Q: What does PET-OMat-S (machine-learned potential) give for a neutral Si-on-Au antisite defect (SiAu) (5-fold site) in tetragonal YAu2Al4Si (space group P4/nmm, No. 129) (32-atom cell, from the pure elements)?
A: The E_f is 1.82 eV.

Q: What does SG4 give for orthorhombic perovskite BaHfS3 (001) (6.9 Å film) (remark: doubtful: the cells may differ in a second way, such as a distortion that only some of them made, so their differences needn't come from the stated change)?
A: The IP is 5.86 eV.

Q: What does hybrid DFT (HSE06) give for the (100) surface of ZrS2 (space group P21/m) (9.6 Å film)?
A: The IP is 6.58 eV.
Measurements on ZrS2 (P-3m1) find an ionisation energy of 6.9 eV (single crystal, (001) face, photoemission threshold).

Task: estimate the DFT (r2SCAN) result for cubic ScIrCoGa (space group F-43m, No. 216) (remark: without LO-TO splitting).
Answer: ω_max(Γ) 293 cm^-1